Computed values

BiScO3 [Pm-3m] / GW (G0W0 from PBE) / theoretical band gap 1.0 eV
wurtzite gallium phosphide, +1% isotropic strain within the (0001) plane / GLLB-SC / theoretical band gap 1.9 eV [measured: GaP (wurtzite, P63mc): band gap 2.13 eV (nanostructure, 4 K)]
dolomite-type BaB2TiO6 [R-3], +3% uniaxial strain along [0001], other dimensions held / GLLB-SC / theoretical band gap 4.9 eV
TiIr2PtSi4 [Pm], -3% uniaxial strain along [010], other dimensions held / DFT-r2SCAN / theoretical band gap 0.0 eV
HfNbAlC [#164], at the lattice parameters of TiNbAlC / DFT-PBEsol / theoretical band gap 0.0 eV
Ga2AlAs3 [P3m1], +2% uniaxial strain along [11-20], other dimensions held / DFT-HSE06 / theoretical band gap 1.4 eV
Pb₂Zn₂Se₂TeS [#156] / DFT-PBEsol / theoretical band gap 0.5 eV
HfTaGeO₆ [#44] / LAK / theoretical band gap 0.0 eV
orthorhombic MgGeN2 [Pna21] / DFT-PBEsol / theoretical band gap 2.8 eV [measured: MgGeN2 (Pna21): band gap 4.28 eV (film, optical transmittance)]
MgZn₃O₄ [#156] / GW (G0W0 from PBE) / theoretical band gap 2.5 eV [measured: Mg0.25Zn0.75O (alloy, wurtzite, P63mc): band gap 3.8 eV (film, 300 K, optical absorption)]
zinc blende magnesium telluride / GW (G0W0 from LDA) / theoretical band gap 3.4 eV [measured: band gap 3.5 eV (quoted in the Experimental column of Table 1)]
MgZnPI [P3m1], -0.8% biaxial strain in the (0001) plane / AM05 / theoretical band gap 1.1 eV
SiGeO₄ [#65], -2.25% isotropic strain within the (001) plane / HSE06@PBE / theoretical band gap 5.4 eV
In₂BN₃ [#36] / HSE06@PBE / theoretical band gap 1.8 eV
2H-tin disulfide, -3.6% isotropic strain within the (0001) plane / GW (G0W0 from PBE) / theoretical band gap 2.1 eV [measured: SnS2 (P-3m1): band gap 2.28 eV (single crystal, p-type, halogen-free vapor transport, 5% excess sulfur)]
W₃MoSe₂Te₆ [#6], -3% isotropic strain within the (001) plane / DFT (LDA) / theoretical band gap 0.0 eV